BGSe [No. 7] by HSE06 hybrid DFT => a-axis length 7.701 Å, unit-cell edge length b 6.605 Å, c-axis lattice parameter 14.962 Å, lattice parameter β 120.80 °; vs measured: a = 7.625, b = 6.511, c = 14.702 Å (X-ray diffraction, on the paper's own axes)
cochromite (cobalt chromite) by r²SCAN+D4 => a-axis length 8.292 Å; vs measured: a = 8.319 Å (spinel)